Simulation summary

CuGaSiO4 (Cc), +1% biaxial strain in the (001) plane by DFT-PBE => V/N 12.0 A^3/atom
VTaO4 (Cmc21) by MACE-MPA-0 (machine-learned potential) (remark: without LO-TO splitting) => highest-frequency Γ mode without LO–TO splitting 932 cm⁻¹
NbTi3O8 (Pmm2), +1.5% biaxial strain in the (100) plane by DFT-PBEsol => calculated electronic band gap 0.00 eV
GeSc2Te4 (R-3m) by DFT-PBE (remark: doubtful) => DOS within ~0.2 eV of EF 0.933 states/eV per atom
Zr2TiVC4 (Pmmm), +2% uniaxial strain along [100] by DFT-PBE => V/N 11.6 A^3/atom
aluminum gallium nitride (Al5GaN6) (P31m), ε_[0001] = -4.5%, uniaxial by DFT-PBEsol => wavenumber of the lowest-lying optical phonon at the Brillouin zone centre (negative if imaginary) 210.2 cm⁻¹, average high-frequency dielectric constant 4.705, direction-averaged n(0) 2.169, optical anisotropy Δn (ne − no) 0.039
Zr2TiSiO8 (Cmmm) by DFT-PBE => formation enthalpy -3.01 eV per atom
ordered Ga0.8Al0.2N (I-4) by MACE-MPA-0 (machine-learned potential) (remark: without LO-TO splitting) => highest-frequency Γ mode without LO–TO splitting 675 cm⁻¹
LiFeF3 (Cmc21), +1.2% biaxial strain in the (001) plane by DFT (LDA) => highest spin moment of any atom 3.549 μB, strain energy 0.888 meV atom⁻¹, average of the two in-plane principal stresses (tension taken as positive) 1.781 GPa
ordered AlSe0.5S0.5, ultrathin sheet by hybrid DFT (HSE06) (remark: doubtful) => CBM depth below vacuum 3.79 eV
hafnium titanium nitride (Hf2Ti5N7) (C2/m), C2/m ordered phase, 48% dissimilar pairs by DFT (r2SCAN) => DOS within ~0.4 eV of EF 0.416 states/eV per atom, total energy minus that of the C2/m configuration in which 52% of pairs are unlike -1.736 meV atom⁻¹
NbRu2IrO8 (Imm2), at 2.5 GPa by DFT-PBEsol => DOS within ~0.4 eV of EF 0.472 states/eV per atom
NaLaPb2O6 (I-42m) by WC => V/N 14.8 A^3/atom
lanthanum lutetium aluminum oxide (LaLuAl2O6) (I-42m) by DFT-PBEsol => V/N 10.3 A^3/atom
Zr2N2O (I4/mmm) by DFT-PBEsol (remark: doubtful) => mh* (harmonic average over directions) 0.648 m0
cubic Laves phase SrPd2 (Fd-3m) by PET-OMat-S (machine-learned potential) => V/N 20.8 A^3/atom; vs measured: volume 19.97 Å³/atom (diffraction)
Cu2Mn2AsSb (P4mm), +2.4% uniaxial strain along [001], other dimensions held by MACE-MPA-0 (machine-learned potential) (remark: not the ground state) => strain energy 3.111 meV atom⁻¹, longitudinal stress in uniaxial tension (+) or compression (−) 2.523 GPa
SnAs2Se2Te2, ultrathin sheet by hybrid DFT (HSE06) (remark: doubtful) => CBM depth below vacuum 4.29 eV
ordered Sn0.5Ge0.25Si0.25 (P3m1) by PET-OMAD-S (machine-learned potential) => V/N 27.7 A^3/atom
Mn6RuPd intermetallic (P-6m2) by WC => DOS within ~0.2 eV of EF 1.085 states/eV per atom
MgCu2-type CaAl2 by DFT (r2SCAN) => V/N 21.3 A^3/atom; vs measured: volume 21.49 Å³/atom (diffraction)
tantalum molybdenum carbide (TaMoC2) (R-3m), (10-10) biaxial strain, ε = +3.6% by DFT (LDA) => N(EF) 0.465 states/eV per atom, average electron speed at the Fermi level 5.994 10⁵ m/s
yttrium niobium oxide (YNbO4) (I-4m2), ε_[110] = +2%, uniaxial by MACE-MPA-0 (machine-learned potential) => V/N 15.4 A^3/atom; vs measured: unstrained YNbO4 (C2/c): volume 12.36 Å³/atom (diffraction)
2H-WSe2, (0001) biaxial strain, ε = +3% by GFN1-xTB (tight binding) => strain energy 20.29 meV atom⁻¹, average of the two in-plane principal stresses (tension taken as positive) 5.463 GPa